Computed values

## MoN2 [P63/mmc]
PBE results
volume: 9.6 Å³/atom

## HfSi2O6 [C2], +1.6% biaxial strain in the (001) plane
PBE results
volume: 16.6 Å³/atom

## InN, -1.5% uniaxial strain along [0001]
PBE results
volume: 16.0 Å³/atom
experiment: unstrained InN (P63mc): volume 15.39 Å³/atom (diffraction)

## rhombohedral CrCoCl<sub>6</sub> [R3]
LDA results
volume: 18.5 Å³/atom

## wurtzite InP
LDA results
volume: 24.6 Å³/atom
experiment: InP (F-43m): volume 25.27 Å³/atom (diffraction)

## orthorhombic TaWTi<sub>2</sub>Si<sub>4</sub> [Pmm2], -2% biaxial strain in the (100) plane
PET-OMat-S (machine-learned potential) results
volume: 15.2 Å³/atom

## tetragonal Cu<sub>3</sub>S<sub>2</sub> [P4mm]
PBEsol results
volume: 14.6 Å³/atom

## TcO2 [P21/c]
optB86b-vdW results
volume: 10.6 Å³/atom

## rhombohedral Co<sub>3</sub>NiCu [R3m], +1.6% uniaxial strain along [0001]
EAM (force field) results
volume: 11.3 Å³/atom

## cubic CoPb<sub>2</sub>TeO<sub>6</sub>
PBEsol results
remark: not the ground state
volume: 12.5 Å³/atom
experiment: volume 12.82 Å³/atom (diffraction)

## tetragonal EuIr<sub>2</sub>Ga<sub>2</sub> [P4/nmm]
PBE+U results
volume: 19.3 Å³/atom

## orthorhombic tridymite (SiO<sub>2</sub>) [C222<sub>1</sub>], -2% uniaxial strain along [001]
non-SCC DFTB (tight binding) results
volume: 13.6 Å³/atom
experiment: unstrained SiO2 (C2221): volume 15.08 Å³/atom (diffraction)

## tetragonal BiCu<sub>2</sub>PS<sub>2</sub> [I4/mmm]
MACE-MPA-0 (machine-learned potential) results
volume: 21.6 Å³/atom

## BaSrZr2O6 [Amm2], started as Cm
MACE-MPA-0 (machine-learned potential) results
volume: 15.1 Å³/atom

## monoclinic Sn<sub>3</sub>SiO<sub>8</sub> [C2/m], +1% biaxial strain in the (001) plane
rigid-ion Morse (force field) results
volume: 11.1 Å³/atom

## trigonal Hg<sub>2</sub>STe [P3m1], +1% uniaxial strain along [0001]
Stillinger-Weber (force field) results
volume: 29.1 Å³/atom